Calculated properties

formula & space group & system & experimental value & theory & computed lowest direct bandgap [eV] \\
\hline
rutile-type zirconium oxide & P4$_{2}$/mnm, no. 136 & (001)-oriented surface, 9.7 Å slab & bulk ZrO2 (monoclinic, P21/c): smallest direct gap 5.3 eV (electron energy loss spectroscopy) & HSE06 & 5.421 \\